The (10-2) surface of CrWO6 (space group P-1) (no spin) was studied in r²SCAN+U+rVV10, where its IP equals 8.77 eV. Within r²SCAN+rVV10, the (112) surface of CuAu-ordered Ga2SbAs is found to have an IP of 4.86 eV. Within r2SCAN meta-GGA, the (010) surface of monoclinic HfGaLaCaO6 (space group Pc, monoclinic) is found to have an IP of 6.30 eV. Within r²SCAN+rVV10, the (100) surface of monoclinic CuPSe2 (space group P2_1/c, monoclinic) is found to have an IP of 5.11 eV. The (011) surface of orthorhombic YLaSe3 (space group Pnma, orthorhombic) was studied in r²SCAN+rVV10, where its IP equals 5.48 eV. The (001) surface of ThTe3 (space group P21/m) was studied in r²SCAN+D4, where its IP equals 5.83 eV. Within r2SCAN meta-GGA, the (001) surface of orthorhombic Mo2WSe6 (space group Cmcm, orthorhombic) is found to have an IP of 5.40 eV. Within r²SCAN+rVV10, the (11-22) surface of hexagonal KXe34F (space group P-6m2, hexagonal) is found to have an IP of 2.77 eV. Within r2SCAN meta-GGA, the (100) surface of SrLaMgTaO6 (space group P21) is found to have an IP of 6.42 eV. The (001) surface of orthorhombic Cu2SrO3 (space group Cmmm, orthorhombic) was studied in r²SCAN+U, where its IP equals 2.37 eV. Within r2SCAN meta-GGA, the (0001) surface of rhombohedral lead dioxide (space group R-3m, rhombohedral) is found to have an IP of 8.06 eV. The (101) surface of tetragonal tricadmium silicate (space group P4/nmm, tetragonal) was studied in r2SCAN meta-GGA, where its IP equals 5.99 eV. Within r²SCAN+rVV10, the (11-20) surface of trigonal boron nitride (space group P3m1, trigonal) is found to have an IP of 6.84 eV. Within r²SCAN+U+rVV10, the (110) surface of CuNb2O6 (space group P21/c) is found to have an IP of 7.94 eV. The (010) surface of Bi2Ga4O9 (space group Pbam) was studied in r2SCAN meta-GGA, where its IP equals 5.93 eV. Within r2SCAN meta-GGA, the (121) surface of orthorhombic MoScO3 (space group Pnma, orthorhombic) is found to have an IP of 3.77 eV. The (011) surface of orthorhombic Co2SeO3F2 (space group Pnma, orthorhombic) was studied in r²SCAN+U, where its IP equals 6.64 eV. Within r2SCAN meta-GGA, the (310) surface of CaGeWO6 (space group Pna21) is found to have an IP of 6.93 eV. The (001) surface of In2S3 (space group I41/amd) was studied in r2SCAN meta-GGA, where its IP equals 6.14 eV. The (100) surface of orthorhombic Ge3TeSe2 (space group Pnma, orthorhombic) was studied in r2SCAN meta-GGA, where its IP equals 4.76 eV. Within r2SCAN meta-GGA, the (11-20) surface of rhombohedral IrLaRb3O6 (space group R-3c, rhombohedral) is found to have an IP of 3.36 eV. The (101) surface of Cd2Be3Se4S (space group P21) was studied in r²SCAN+rVV10, where its IP equals 6.38 eV. When the (100) surface of SnS (Pnma) is measured, the ionisation energy is 4.71 eV (single crystal, (100) face, XPS valence band edge and secondary electron cutoff). Within r2SCAN meta-GGA, the (100) surface of α-tin monosulfide (space group Pnma, orthorhombic) is found to have an IP of 4.73 eV. The (01-14) surface of trigonal PbSrTe2 (space group P-3m1, trigonal) was studied in r²SCAN+rVV10, where its IP equals 4.67 eV. Within r2SCAN meta-GGA, the (114) surface of tetragonal tantalum borate (space group I4_1/a, tetragonal) is found to have an IP of 8.96 eV. Within r²SCAN+U, the (11-20) surface of hexagonal CoBe3CuO5 (space group P6_3mc, hexagonal) (spin-restricted) is found to have an IP of 5.42 eV. The (0001) surface of Ca2Y2O5 (space group R-3m) was studied in r²SCAN+rVV10, where its IP equals 7.12 eV. The (0001) surface of rhombohedral Al4Si4C7 (space group R-3m, rhombohedral) was studied in r2SCAN meta-GGA, where its IP equals 3.45 eV. Within r²SCAN+U, the (100) surface of monoclinic V2Ca5O10 (space group P2_1/c, monoclinic) is found to have an IP of 5.31 eV. Within r2SCAN meta-GGA, the (110) surface of tetragonal HfZnMgO4 (space group P4_122, tetragonal) is found to have an IP of 5.94 eV. Within r²SCAN+rVV10, the (001) surface of monoclinic InSc2CuS4 (space group P2/m, monoclinic) is found to have an IP of 4.85 eV. The (010) surface of orthorhombic sodium cuprate(III) (space group Pmmn, orthorhombic) was studied in r²SCAN+U+rVV10, where its IP equals 5.88 eV.